Crystal	Symmetry	System	Theory	Cell volume per atom [Å^3/atom]	experiment
ordered Sn0.0625Ge0.75Si0.1875	#156	under biaxial strain of -3% in the (0001) plane	r²SCAN	22	-
chalcopyrite AlCuS2	-	-	PET-OMat-S (machine-learned potential)	19	volume 18.57 Å³/atom (diffraction)